{"compound": "Pb2HfSnO6", "space_group": "P4/m", "system": "-0.75% biaxial strain in the (001) plane", "method": "SevenNet-0 (machine-learned potential)", "strain energy E_s [meV per atom]": 1.286, "direction-averaged in-plane stress σ_ip (positive for tension) [GPa]": -1.954}
{"compound": "Ti3Al4", "space_group": "C2/m", "method": "GGA-PBE", "electronic density of states near the Fermi level (within about 0.2 eV) [states/eV per atom]": 0.744}
{"compound": "SnHfS2Se2", "space_group": "P2/m", "method": "PBE+D3(BJ)", "volume per atom [Å3/atom]": 23.6}
{"compound": "RuMn3O8", "space_group": "Pm", "method": "GGA-PBE", "remark": "not the ground state; doubtful", "formation enthalpy [eV per atom]": -1.50}
{"compound": "Y2InGaS6", "space_group": "P-6m2", "method": "GGA-PBEsol", "calculated smallest direct gap [eV]": 0.377}
{"compound": "ScTaSe2Te2", "space_group": "P3m1", "method": "GGA-PBE", "electronic density of states near the Fermi level (within about 0.2 eV) [states/eV per atom]": 0.646}
{"compound": "InGaAl2P4", "space_group": "Pm", "method": "PET-OMat-S (machine-learned potential)", "formation enthalpy [eV per atom]": -0.46}
{"compound": "TiGeO4", "space_group": "Cmmm", "system": "-1% biaxial strain in the (100) plane", "method": "GGA-PBE", "lattice parameter along the a axis [Å]": 6.503, "unit-cell parameter b [Å]": 6.440, "unit-cell parameter c [Å]": 2.891, "calculated density [g/cm^3]": 5.061, "mean nearest-neighbour (NN) spacing [Å]": 1.918, "shortest Ti–neighbor distance in the first coordination shell [Å]": 1.940}
{"compound": "BiAl3O6", "space_group": "Cm", "method": "r²SCAN", "remark": "doubtful: it includes the strain energy of another functional's geometry", "formation enthalpy [eV per atom]": -2.54}
{"compound": "sodium yttrium fluoride", "space_group": "R-3m", "system": "2.5 GPa", "method": "LDA", "relative volume change [%]": -3.652}
{"compound": "CsRbSCl6", "space_group": "P4_2/mmc", "method": "GGA-PBEsol", "volume per atom [Å3/atom]": 27.8}
{"compound": "ordered Si0.5Ge0.5", "space_group": "P-6m2", "method": "MACE-MPA-0 (machine-learned potential)", "Hill-averaged shear modulus G_H [GPa]": 46.69, "E_Hill [GPa]": 117.8, "c11 [GPa]": 146.1, "c12 [GPa]": 55.52, "c13 [GPa]": 41.01, "c33 [GPa]": 175.1}
{"compound": "Cd4Se2STe", "space_group": "Pmm2", "method": "r²SCAN", "lattice parameter along the a axis [Å]": 4.372, "unit-cell parameter b [Å]": 8.760, "unit-cell parameter c [Å]": 6.145, "calculated density [g/cm^3]": 5.413, "mean nearest-neighbour (NN) spacing [Å]": 2.628, "shortest Se–neighbor distance in the first coordination shell [Å]": 2.659}
{"compound": "silver sulfide bromide", "space_group": "R3", "system": "in the unit cell of Ag3SI", "method": "GGA-PBEsol", "remark": "without LO-TO splitting", "highest optical phonon frequency at Γ [cm⁻¹]": 249}
{"compound": "zinc silicon nitride", "space_group": "P-6m2", "method": "PBE+D3(BJ)", "electronic density of states near the Fermi level (within about 0.2 eV) [states/eV per atom]": 0.272, "mean Fermi velocity ⟨v_F⟩ [10⁵ m/s]": 5.022}
{"compound": "tungsten trioxide", "space_group": "Pm-3m", "system": "+0.8% (110) biaxial strain", "method": "LDA", "remark": "doubtful", "lowest zone-centre optic mode frequency (negative when imaginary) [cm⁻¹]": -345.2}
{"compound": "Zn2PI", "space_group": "P3m1", "method": "PBE+D3(BJ)", "formation enthalpy [eV per atom]": -0.34}
{"compound": "barium titanate", "space_group": "Amm2", "system": "+1.2% (001) biaxial strain", "method": "rigid-ion Morse (force field)", "remark": "doubtful", "volume per atom [Å3/atom]": 13.0, "experiment": "unstrained BaTiO3 (Amm2): volume = 12.87 Å³/atom (diffraction)"}
{"compound": "K2NiO2", "space_group": "I4/mmm", "method": "PET-OMat-S (machine-learned potential)", "volume per atom [Å3/atom]": 20.6, "experiment": "volume = 20.06 Å³/atom (diffraction)"}
{"compound": "zinc-blende indium antimonide", "space_group": "F-43m", "system": "uniaxially strained by -1% along [001]", "method": "PET-OMat-S (machine-learned potential)", "volume per atom [Å3/atom]": 36.4, "experiment": "unstrained InSb (F-43m): volume = 33.98 Å³/atom (diffraction)"}
{"compound": "VPtNi", "space_group": "Imm2", "method": "LDA", "volume per atom [Å3/atom]": 12.4}
{"compound": "orthorhombic zinc germanium nitride", "space_group": "Pna2_1", "system": "-2.4% (010) biaxial strain", "method": "SevenNet-0 (machine-learned potential)", "volume per atom [Å3/atom]": 11.4, "experiment": "unstrained ZnGeN2 (Pna21): volume = 11.40 Å³/atom (diffraction)"}
{"compound": "ordered In0.25Ga0.75P", "space_group": "P3m1", "method": "SCAN", "calculated smallest direct gap [eV]": 0.994}
{"compound": "hafnium silicate", "space_group": "P-6m2", "system": "(0001) plane strained biaxially by -4.5%, remaining dimensions unchanged", "method": "GGA-PBEsol", "harmonic mean of the directional hole effective masses [mₑ]": 1.851, "strain energy E_s [meV per atom]": 78.62, "direction-averaged in-plane stress σ_ip (positive for tension) [GPa]": -12.83}
{"compound": "atokite (Pd3Sn)", "system": "uniaxially strained by +0.5% along [111]", "method": "GGA-PBEsol", "volume per atom [Å3/atom]": 15.7, "experiment": "unstrained Pd3Sn (Pm-3m): volume = 15.71 Å³/atom (diffraction)"}
{"compound": "Li2Fe3TeO8", "space_group": "P63mc", "method": "GGA-PBE", "spin polarisation of the electronic states near the Fermi level [%]": -35.03, "highest spin magnetic moment among all atomic sites [Bohr magnetons]": 3.745}
{"compound": "marcasite FeS2", "space_group": "Pnnm", "system": "-1.5% biaxial strain in the (001) plane", "method": "GGA-PBE", "remark": "doubtful", "harmonic mean of the directional hole effective masses [mₑ]": 0.873}
{"compound": "In3PAs2", "space_group": "P3m1", "system": "uniaxially strained by -2% along [0001]", "method": "GFN1-xTB (tight binding)", "remark": "without LO-TO splitting", "highest optical phonon frequency at Γ [cm⁻¹]": 338}
{"compound": "SrBiO2I", "space_group": "Cmcm", "system": "+0.5% (010) biaxial strain", "method": "PBE0@PBE", "calculated smallest direct gap [eV]": 4.961}
{"compound": "Cd4SbB3O10", "space_group": "Cm", "system": "-1% (010) biaxial strain", "method": "LDA", "m_e* [mₑ]": 0.88}
{"compound": "silver ferrite", "space_group": "R-3m", "system": "+4.5% [1-100] uniaxial strain, lateral dimensions fixed", "method": "WC", "magnetic moment [Bohr magnetons per atom]": 0.26}
{"compound": "CaRh2O4", "space_group": "Fd-3m", "system": "+3% uniaxial strain along [111]", "method": "GGA-PBE", "lattice parameter along the a axis [Å]": 9.009, "calculated density [g/cm^3]": 5.636, "mean nearest-neighbour (NN) spacing [Å]": 2.112, "shortest Rh–neighbor distance in the first coordination shell [Å]": 2.086, "first-shell Rh bond distance (max.) [Å]": 2.103, "average strain perpendicular to the loading direction [%]": -0.996}